Calculated properties

At the PBEsol level, a sheet of NbZrS2Te2 (-2.4% biaxial strain in its plane) shows an average DOS within approximately ±0.2 eV of the Fermi level of 0.480 states/eV per atom, a strain energy E_s of 11.30 meV atom⁻¹ and an avg. in-plane σ_2D (tension > 0) of -2.118 N/m. According to HSE06@PBE, SnCaO3 (#160) (at 8 GPa) has a calculated lowest direct bandgap of 5.333 eV. At the LDA level, tetragonal WNiSr2O6 shows a calculated E_gap of 0.3 eV. As measured, it has a band gap of 3.3 eV (powder, UV-vis diffuse reflectance). At the r²SCAN level, Bi2Cu2PNCl2 (#160) (at 1.5 GPa) shows an average DOS within approximately ±0.2 eV of the Fermi level of 0.614 states/eV per atom. According to mBJ, In2TeS (Fmmm) (+2% biaxial strain in the (100) plane) has a calculated E_gap of 0.5 eV. According to PBE, layered perovskite TiSr2O4 (-2% biaxial strain in the (110) plane) has a strain energy E_s of 9.795 meV atom⁻¹ and an average in-plane stress (tensile positive) of -5.616 GPa. At the GW (G0W0 from PBE) level, ZrHfGe2O8 (#12) (+0.5% uniaxial strain along [010]) shows a calculated E_gap of 2.9 eV. At the r²SCAN level, Pt7Li (#225) shows an average DOS within approximately ±0.2 eV of the Fermi level of 1.048 states/eV per atom. According to PBEsol, SnHfSe3Te (#8) has a calculated E_gap of 0.0 eV. At the rev-vdW-DF2 level, Cr2OSeI2 (#25) shows a net magnetic moment μ of 1.0 Bohr magnetons per atom. According to PBEsol, NiHfSi2 (#25) has an average DOS within approximately ±0.4 eV of the Fermi level of 0.408 states/eV per atom. According to PBEsol, RuNiAl2 (P4/mmm) has a V/N of 13 Å³ per atom. According to PBE, In2AsSb (P3m1) (remark: doubtful) has a shear modulus (VRH average) of 19.72 GPa, a Young's modulus (Voigt–Reuss–Hill average) of 51.03 GPa, an elastic stiffness c11 of 68.08 GPa, an elastic stiffness c12 of 32.75 GPa, an elastic stiffness c13 of 21.21 GPa and an elastic stiffness c33 of 84.51 GPa. At the PBEsol level, mullite-type Al4Bi2O9 (-1% biaxial strain in the (001) plane) shows an average electron effective mass of 0.56 m0. According to AM05, SrPbSb4O12 (#162) has a calculated lowest direct bandgap of 2.933 eV. At the GW (G0W0 from PBE) level, anatase-type SnO2 (+3% uniaxial strain along [001], other dimensions held) shows a calculated lowest direct bandgap of 3.360 eV. In experiments on unstrained SnO2 (rutile, P42/mnm), the band gap is 3.7 eV (0 K). At the LDA level, HfTe2 (#164) shows an average DOS within approximately ±0.2 eV of the Fermi level of 0.307 states/eV per atom and a Fermi-surface average of v_F of 5.147 10⁵ m/s. According to PBE, GaSb (P4/mmm) has a V/N of 24 Å³ per atom. According to PBE, ordered Ti0.5Zr0.5C (#123) (on the lattice of TiTaC2) has a mean nearest-neighbour (NN) spacing of 2.201 Å and an average nearest-neighbor distance at the 6-coordinate Zr site of 2.207 Å. At the r²SCAN level, ordered InP0.5As0.5 (#115) shows a V/N of 27 Å³ per atom. At the PBEsol level, ordered Sc0.8In0.2N (#12) (+1% uniaxial strain along [100]) shows a lattice parameter along the a axis of 10.64 Å, a length of lattice vector b of 3.188 Å, a lattice parameter c of 7.795 Å, a theoretical density of 5.272 g/cc, a mean nearest-neighbour (NN) spacing of 2.211 Å and a smallest first-neighbour distance of scandium of 2.189 Å. At the PBE level, Ba2SeS (P4/mmm) (+3.6% biaxial strain in the (001) plane) (remark: without LO-TO splitting) shows a highest-frequency Γ mode without LO–TO splitting of 151 1/cm. According to PBE, Cd2MgTe3 (#186) has a V/N of 36 Å³ per atom. At the GFN1-xTB (tight binding) level, ordered Sn0.25Si0.25Ge0.5 (#157) (+1.5% biaxial strain in the (0001) plane) shows a strain energy E_s of 3.817 meV atom⁻¹ and an average in-plane stress (tensile positive) of 1.641 GPa. At the CHGNet 0.3.0 (machine-learned potential) level, SnInCuAu2 (#156) (-3% biaxial strain in the (11-20) plane) shows a strain energy E_s of -15.65 meV atom⁻¹ and an average in-plane stress (tensile positive) of -0.847 GPa. At the PBE level, TaZrHf2O8 (#25) (remark: doubtful) shows an average DOS within approximately ±0.4 eV of the Fermi level of 0.292 states/eV per atom. At the PBEsol0 level, SiS2 (P21/c) shows a calculated E_gap of 4.6 eV. According to GW (G0W0 from PBE), NbTaK2O6 (#99) (-1% biaxial strain in the (001) plane) has a calculated E_gap of 2.8 eV. In experiments on unstrained KTa0.5Nb0.5O3 (alloy), the band gap is 3.6 eV. According to PBE, GaMg6LiO8 (#123) (-2% uniaxial strain along [110]) (remark: without LO-TO splitting) has a highest-frequency Γ mode without LO–TO splitting of 634 1/cm. At the rev-vdW-DF2 level, Ge2VSbTe5 (P3m1) (+1% uniaxial strain along [11-20]) shows a V/N of 28 Å³ per atom. At the MACE-MPA-0+D3(BJ) (machine-learned potential) level, Al2Ga6NP7 (#6) (+0.8% biaxial strain in the (100) plane) shows a strain energy E_s of 1.225 meV atom⁻¹ and an average in-plane stress (tensile positive) of 1.283 GPa. According to PBE, Mn6InGaC2 (P4/mmm) (-1.5% biaxial strain in the (001) plane) has a net magnetic moment μ of 1.0 Bohr magnetons per atom.